Simulation summary

## Pb-Ga compound Pb3Ga8 (space group Immm, no. 71)
r²SCAN results
density: 7.927 g/cm³
mean distance to the nearest neighbour: 2.720 Å
lattice constant a: 4.286 Å
lattice constant b: 4.387 Å
lattice constant c: 26.28 Å
mean distance from the Pb site to its first shell of neighbours: 3.385 Å

## rutile-type ZrO2, biaxial ε_∥ = +1%, (001) plane
PBEsol results
volume: 13 Å³/atom
expt.: unstrained ZrO2 (P21/c): volume 11.70 Å³/atom (diffraction)

## Ru3Ni5Ge2Si2 (space group P3m1, no. 156)
PET-OMat-S (machine-learned potential) results
shear modulus (Hill average): 53.59 GPa
Young's modulus (Hill average): 147.8 GPa
elastic constant C11: 328.8 GPa
elastic constant C12: 187.9 GPa
elastic constant C13: 140.5 GPa
elastic constant C33: 263.3 GPa

## lanthanum yttrium sulfide (LaYS3) (space group P3m1, no. 156), +1% uniaxial deformation along [11-20]
MACE-MPA-0+D3(BJ) (machine-learned potential) results
remark: without LO-TO splitting
top optical phonon: 287 cm-1

## magnesium titanium nitride (Mg4TiN4) (space group P-43m, no. 215), lattice fixed to that of Mg4ZrN4
PBE results
remark: doubtful; without LO-TO splitting
top optical phonon: 536 cm-1

## Ba2LaAg5S6 (space group C2/m), -2.4% biaxial strain in the (001) plane
PBEsol results
longest distance from Ag to its first shell of neighbours: 2.888 Å
strain normal to the (001) plane: 1.993 %

## ordered In0.25Ga0.75Se0.75S0.25 (space group P3m1, no. 156), +0.5% uniaxial deformation along [0001]
PBE+D3(BJ) results
mean electron mass: 0.12 m_e

## ordered Hg0.125Zn0.875S0.75Se0.25 (space group Cm, no. 8)
PBE results
hole mass (harmonic mean over directions): 0.367 m_e

## yttrium gallium nitride (YGaN2) (space group R-3m, no. 166)
WC results
hole mass (harmonic mean over directions): 0.671 m_e

## Al2PAs (space group P-4m2)
PBE results
density: 2.996 g/cm³
mean distance to the nearest neighbour: 2.418 Å
lattice constant a: 3.974 Å
lattice constant c: 5.612 Å
mean distance from the Al site to its 4 nearest neighbours: 2.433 Å

## NaBiOTe (space group P4/nmm, no. 129)
PBEsol results
energy of formation: -0.8 eV/atom

## magnesium cadmium nickel fluoride (MgCdNiF6) (space group P-31c, no. 163)
PBE+U results
largest spin moment on one atom: 1.840 μB

## Pt-Cu-Al compound PtCu5Al2 (space group R-3m, no. 166), under 2 GPa
r²SCAN results
lattice constant a: 4.125 Å
lattice constant c: 20.25 Å
density: 9.461 g/cm³
mean distance to the nearest neighbour: 2.464 Å
shortest distance from Al to its first shell of neighbours: 2.466 Å
longest distance from Al to its first shell of neighbours: 2.966 Å

## barium zirconium titanium oxide (Ba3ZrTi2O9) (space group P4mm, no. 99)
PBEsol results
lattice constant a: 4.053 Å
lattice constant c: 12.13 Å
density: 6.188 g/cm³
mean distance to the nearest neighbour: 2.145 Å
shortest distance from O to its first shell of neighbours: 1.871 Å
longest distance from O to its first shell of neighbours: 2.068 Å

## ordered Sn0.3Ge0.4Si0.3 (space group Cm, no. 8), biaxial ε_∥ = -0.8%, (100) plane
GFN1-xTB (tight binding) results
volume: 26 Å³/atom

## TiV2NbO8 (space group Pm), -1.5% uniaxial strain along [001]
PBEsol results
net moment: 0.2 μB/atom

## copper aluminum chloride (CuAlCl4) (space group P2/m, no. 10), -1.2% uniaxial deformation along [100]
PBE+D4 results
mean electron mass: 0.47 m_e

## Cu-Ni-Sn compound Cu2NiSn (space group Pmmn, no. 59)
SevenNet-0 (machine-learned potential) results
shear modulus (Hill average): 23.74 GPa
Young's modulus (Hill average): 67.19 GPa

## Al2TeO6 (space group P-421m)
MACE-MPA-0+D3(BJ) (machine-learned potential) results
lowest optical phonon at the zone centre (negative if imaginary): 120.0 cm⁻¹

## Ni-Mo compound NiMo2 (space group P-3m1, no. 164)
SevenNet-0 (machine-learned potential) results
energy of formation: 0.0 eV/atom

## MgZnSSe (space group P3m1), +2% biaxial strain in the (0001) plane
PBE results
lattice constant a: 4.119 Å
lattice constant c: 26.11 Å
density: 3.476 g/cm³
mean distance to the nearest neighbour: 2.463 Å
shortest distance from Mg to its first shell of neighbours: 2.462 Å
longest distance from Mg to its first shell of neighbours: 2.595 Å

## bismuth titanium aluminum oxide (Bi2TiAlO6) (space group Fm-3m, no. 225)
PBEsol results
remark: doubtful
density of states within about 0.2 eV of the Fermi level: 0.317 states/eV per atom

## ZrNbCN (space group P3m1, no. 156)
PBE results
energy of formation: -1.1 eV/atom

## trigonal Se (space group P3221), +1% uniaxial strain along [0001]
optB88-vdW results
volume: 26 Å³/atom
expt.: unstrained Se (P3121): volume 27.26 Å³/atom (diffraction)

## ordered Zr0.75Ti0.25N (space group R-3m, no. 166)
LDA results
density of states within about 0.2 eV of the Fermi level: 0.317 states/eV per atom

## lead titanium tin oxide (Pb2TiSnO6) (space group P4mm, no. 99), -2.4% uniaxial deformation along [001]
PBE results
hole mass (harmonic mean over directions): 0.557 m_e

## cubic RuTe2
PET-OMat-S (machine-learned potential) results
bulk modulus: 113 GPa

## rock-salt CaTe (space group Fm-3m)
PBEsol0 results
calculated smallest direct gap: 3.982 eV

## Co-Cu-Al compound CoCuAl2 (space group P4/mmm, no. 123), -1.5% uniaxial deformation along [001]
PBE results
density of states within about 0.2 eV of the Fermi level: 0.371 states/eV per atom
mean Fermi velocity: 5.803 10⁵ m/s
spin polarisation near the Fermi level: -0.23 %
largest spin moment on one atom: 0.517 μB
energy relative to the unstrained cell: 0.683 meV/atom
uniaxial stress, positive in tension: -1.062 GPa

## indium gallium aluminum phosphide (InGa3Al2P6) (space group P3m1, no. 156)
PBEsol results
volume: 21 Å³/atom

## ordered HfS0.5Se0.75Te0.75 (space group P3m1, no. 156)
r²SCAN+D3(BJ) results
remark: doubtful
density of states within about 0.4 eV of the Fermi level: 0.136 states/eV per atom

## TiSi3C4 (space group P3m1, no. 156), biaxial ε_∥ = +1.6%, (0001) plane
PET-MAD-S 1.6+D3(BJ) (machine-learned potential) results
energy relative to the unstrained cell: 8.634 meV/atom
mean in-plane stress, positive in tension: 7.730 GPa